First-principles data

* FeB4 (space group Pnnm), -1.6% biaxial strain in the (100) plane: PET-MAD-S 1.6 (machine-learned potential) volume 7 Å³/atom; vs lab value: unstrained FeB4 (Pnnm): volume 7.28 Å³/atom (diffraction)
* Dy2V5Rh3 (space group Ibam): PBE lattice constant a 10.03 Å, lattice constant b 11.99 Å, lattice constant c 5.906 Å
* Si2CO6 (space group C2): MACE-MPA-0 (machine-learned potential) (remark: without LO-TO splitting) top optical phonon 1141 cm-1
* In2GaN3 (space group Imm2): PET-MAD-S 1.6 (machine-learned potential) shear modulus (Hill average) 68.42 GPa, Young's modulus (Hill average) 178.4 GPa, Poisson's ratio (Hill average) 0.304, Vickers hardness (empirical estimate) 10.33 GPa, longitudinal speed of sound in a polycrystal 6.013 km/s, transverse speed of sound in a polycrystal 3.193 km/s
* alpha-CuInSe2: PBEsol lowest optical phonon at the zone centre (negative if imaginary) 56.37 cm⁻¹
* TlGaS2, sheet: r2SCAN (remark: doubtful) electron affinity 4.2 eV
* A15 Nb3Pt (space group Pm-3n), -2% uniaxial strain along [110]: PET-OMat-S (machine-learned potential) energy relative to the unstrained cell 4.375 meV/atom, uniaxial stress, positive in tension -4.079 GPa
* CrFe4 (space group C2/m), +1.2% uniaxial strain along [001]: MEAM (force field) volume 12 Å³/atom
* Co3Au3Sn2 (space group Amm2): PET-OMat-S (machine-learned potential) (remark: doubtful: it relaxed to a cell whose proportions differ from the given one's by over 8%) energy of formation 0.2 eV/atom
* K2NiF4-type K2CoF4 (space group I4/mmm): PBEsol density of states within about 0.2 eV of the Fermi level 0.690 states/eV per atom, spin polarisation near the Fermi level -99.96 %, largest spin moment on one atom 2.615 μB
* Li2CuTeS3I (space group Cm): PBE+D3 mean electron mass 0.38 m_e
* PtAgCuNi (space group Pmmm): EAM (force field) volume 13 Å³/atom
* Mg4ZrN4 (space group P-43m), +1% biaxial strain in the (001) plane: PBE0@PBE calculated band gap 4.1 eV
* Heusler FeCo2In (space group Fm-3m), +2% uniaxial strain along [111], other dimensions held: PBEsol calculated band gap 0.0 eV
* RbScF4 (space group P4/mbm): PBE (remark: without LO-TO splitting) top optical phonon 572 cm-1
* Pt3Pd5 (space group Cmm2), +2% biaxial strain in the (001) plane: PBEsol longest distance from Pd to its first shell of neighbours 2.802 Å, strain normal to the (001) plane -1.898 %
* Ga2AlP2As (space group P3m1), on the lattice of In2AlP2As: GW (G0W0 from PBE) calculated smallest direct gap 0.533 eV
* alpha-PtO2 (space group P-3m1): rev-vdW-DF2 (remark: without LO-TO splitting) top optical phonon 554 cm-1; vs lab value: highest zone-centre phonon 560 cm⁻¹ (α, Eg, highest of Raman-active modes only, Raman scattering)
* B2 CsI: PET-OMat-S (machine-learned potential) (remark: without LO-TO splitting) top optical phonon 45 cm-1; vs lab value: highest zone-centre phonon 63.7 cm⁻¹ (give or take 1.7)
* TaNb2Ru9 (space group P-3m1), -2.4% biaxial strain in the (10-10) plane: PBEsol density of states within about 0.4 eV of the Fermi level 1.062 states/eV per atom, energy relative to the unstrained cell 31.77 meV/atom, mean in-plane stress, positive in tension -14.97 GPa
* MgCoGeO4 (space group Imma), -0.5% biaxial strain in the (010) plane: rigid-ion Morse (force field) energy relative to the unstrained cell 0.478 meV/atom, mean in-plane stress, positive in tension -1.464 GPa
* θ-Al2O3: AM05 mean electron mass 0.38 m_e
* W3MoGe3Si5 (space group Cm), +0.8% uniaxial strain along [001]: PBE lattice constant a 8.009 Å, lattice constant b 4.623 Å, lattice constant c 9.337 Å, density 9.663 g/cm³, mean distance to the nearest neighbour 2.629 Å, shortest distance from W to its first shell of neighbours 2.617 Å
* ordered Sn0.5Ge0.5Se2 (space group I-4): HSE06@PBE calculated band gap 2.2 eV
* SnS2, sheet: PBE lowest optical phonon at the zone centre (negative if imaginary) 186.8 cm⁻¹
* ScAlB2N4 (space group P3m1): PET-OMat-S (machine-learned potential) lowest optical phonon at the zone centre (negative if imaginary) -122.7 cm⁻¹
* FeCo3B4 (space group Pm): PET-OMat-S (machine-learned potential) (remark: without LO-TO splitting) top optical phonon 686 cm-1
* Sn6Pb5Si (space group P1): PBE volume 38 Å³/atom
* ordered Hg0.5Zn0.5Se (space group R3m): HSE06 calculated band gap 0.7 eV
* GeHfO4 (space group P-6m2): PBE mean electron mass 0.77 m_e
* RbKCo2F6 (space group P4/mmm): PBE+U net moment 0.0 μB/atom
* ZnSnAs2 (space group R3m): LDA bulk modulus 60 GPa